Compound & Space group & System & experimental value & Functional & Remark & Result \\
\hline
Ba2LaPdO6 & Fm-3m & - & - & HSEsol & - & density of states within about 0.2 eV of the Fermi level 0.839 states/eV per atom \\
orthorhombic YScAg$_{2}$S$_{4}$ (yttrium scandium silver sulfide) & Cmm2 & - & - & LDA & - & calculated band gap 0.96 eV \\
tetragonal tin(IV) sulfide (SnS$_{2}$) & P4$_{2}$/nmc & - & - & r2SCAN+rVV10 & - & volume 25.8 Å³ per atom \\
trigonal GeMg$_{4}$O$_{8}$Si & P3m1 & - & - & PBEsol & - & formation energy -2.63 eV per atom \\
cubic PdPtSi (palladium platinum silicide) & F$\bar{4}$3m & - & - & PBEsol & - & density of states within about 0.2 eV of the Fermi level 0.457 states/eV per atom; mean Fermi velocity 6.340 10⁵ m/s \\
triclinic In$_{2}$AlGaSe$_{4}$ (indium aluminum gallium selenide) & P1 & - & - & SevenNet-0 (machine-learned potential) & - & shear modulus (Hill average) 7.28 GPa; Young's modulus (Hill average) 18.62 GPa; highest zone-centre vibration of the computed cell 348.8 cm⁻¹; Poisson's ratio (Hill average) 0.278; longitudinal speed of sound in a polycrystal 2.272 km/s; transverse speed of sound in a polycrystal 1.259 km/s \\
hexagonal AgF$_{2}$H & P6$_{3}$/mmc & [1$\bar{1}$00], [0001] shear strain component = +1.5% & - & r2SCAN+D3(BJ) & without LO-TO splitting & highest zone-center phonon 2063 cm⁻¹ \\
tetragonal potassium hydrogen fluoride & - & - & bulk modulus = 25.1 GPa (powder) & PBEsol & - & bulk modulus 29 GPa \\
Sn4SiGe3 & Cm & - & - & r²SCAN & - & density 5.278 g/cm³; mean distance to the nearest neighbour 2.540 Å; lattice constant a 16.03 Å; lattice constant b 4.294 Å; lattice constant c 7.436 Å; β of the conventional cell 117.6 ° \\
tetragonal PbGe$_{3}$ (lead germanide) & I$\bar{4}$2d & - & - & SCAN & - & volume 27.0 Å³ per atom \\
trigonal MgCa$_{2}$F$_{6}$ (magnesium calcium fluoride) & P$\bar{3}$1m & uniaxially strained by +3% along [0001], zero transverse strain & - & N12-SX & - & calculated smallest direct gap 9.191 eV \\
CdPb3Sn2S6 & Pm & at 6 GPa & - & PBEsol & - & lowest optical phonon at the zone centre (negative if imaginary) 20.95 cm⁻¹ \\
orthorhombic GePb$_{2}$Si$_{7}$ & Imm2 & with the lattice vectors of Sn$_{2}$GeSi$_{7}$ & - & MS2 & - & density of states within about 0.2 eV of the Fermi level 0.036 states/eV per atom \\
Sc3CoPd2Ag3Zn3 & Imm2 & - & - & HSE06 & - & volume 16.7 Å³ per atom \\
tetragonal BIn$_{3}$N$_{2}$P$_{2}$ & P$\bar{4}$m2 & (001) biaxial strain, ε = +1.5% & - & PBEsol & without LO-TO splitting & highest zone-center phonon 625 cm⁻¹ \\
tetragonal Pd-Ag compound PdAg$_{3}$ & I4/mmm & - & - & r²SCAN & - & formation energy -0.07 eV per atom \\
tetragonal F$_{2}$Ga$_{2}$MoO$_{8}$W & P$\bar{4}$m2 & uniaxially strained by +1.6% along [100], zero transverse strain & - & HSE06 & - & calculated band gap 4.79 eV \\
half-Heusler PtSbSc & - & (110) biaxial strain, ε = -1% & - & SCAN+rVV10 & - & volume 20.5 Å³ per atom \\
rhombohedral Ge$_{3}$Si$_{7}$ & R3m & (0001) biaxial strain, ε = +1.5% & - & r2SCAN-L & - & energy relative to the unstrained cell 4.836 meV/atom; mean in-plane stress, positive in tension 3.020 GPa \\
orthorhombic Se$_{4}$Si$_{3}$ & Pbam & - & - & vdW-DF3-opt1 & doubtful: it relaxed to a cell whose proportions differ from the given one's by over 8%; without LO-TO splitting & highest zone-center phonon 374 cm⁻¹ \\
YNi3Si2 & Cmmm & - & - & PBEsol & - & lowest optical phonon at the zone centre (negative if imaginary) 146.1 cm⁻¹; electron-phonon coupling constant λ 0.338; electrons' mean free path at 300 K 6.602 nm \\
rhombohedral C$_{6}$MgN$_{6}$O$_{6}$Sr$_{2}$ & R$\bar{3}$ & - & - & HSE06 & without LO-TO splitting & highest zone-center phonon 1613 cm⁻¹ \\
orthorhombic AsNb$_{5}$Sb$_{5}$Ta & Imm2 & - & - & r²SCAN & - & formation energy -0.27 eV per atom \\
Ba2LuPO6 & Fm-3m & - & - & r²SCAN & without LO-TO splitting & highest zone-center phonon 755 cm⁻¹ \\
Li2CdSiSeS2Te & P1 & - & - & PBEsol & - & electron effective mass 0.22 electron masses \\
rhombohedral tin sesquiselenide (Sn$_{2}$Se$_{3}$) & R$\bar{3}$m & - & - & LDA & - & lowest optical phonon at the zone centre (negative if imaginary) 55.46 cm⁻¹ \\
rhombohedral Al$_{5}$AsSb$_{4}$ & R3m & - & - & PBEsol & - & hole mass (harmonic mean over directions) 0.185 m_e; shear modulus (Hill average) 30.29 GPa; Young's modulus (Hill average) 77.05 GPa; elastic constant C11 101.4 GPa; elastic constant C12 35.61 GPa \\
tetragonal Nb-Mo-Zn compound Nb$_{2}$MoZn & P4/mmm & [110] axis strained uniaxially by -0.75% & - & r²SCAN & - & volume 16.4 Å³ per atom \\
RuGa2 & Fddd & at 1.5 GPa & - & PBEsol & without LO-TO splitting & highest zone-center phonon 302 cm⁻¹ \\
tetragonal F$_{4}$La$_{2}$SrTe$_{2}$ & I4/mmm & - & - & BLYP & - & volume 22.7 Å³ per atom \\
YLaRu2Sn2 & P4mm & on the lattice of CaLaRu2Sn2 & - & PBEsol & - & phonon-limited resistivity at 300 K 63.9 μΩ cm \\
triclinic Br$_{8}$Cd$_{2}$GeSn & P$\bar{1}$ & - & - & rVV10 & doubtful & hole mass (harmonic mean over directions) 0.979 m_e \\